CsCuO (Cmcm): calculated and measured properties

Volume. Calculations give 26.54 Å³/atom with PBE+U+D3, 25.95 Å³/atom with rev-vdW-DF2, 26.08 Å³/atom with r²SCAN, 25.43 Å³/atom with WC, 26.4 Å³/atom with MACE-MPA-0 (machine-learned potential), 26.83 Å³/atom with PET-OMat-S (machine-learned potential), 27.76 Å³/atom with MS-PBEl, 28.48 Å³/atom with RPBE+D3, 27.4 Å³/atom with GGA-PBE, 25.4 Å³/atom with GGA-PBEsol, 27.01 Å³/atom with HSE, 23.48 Å³/atom with LDA, 27.31 Å³/atom with SevenNet-0 (machine-learned potential) and 24.98 Å³/atom with MACE-MPA-0+D3(BJ) (machine-learned potential). Experiment gives 25.60 Å³/atom (diffraction).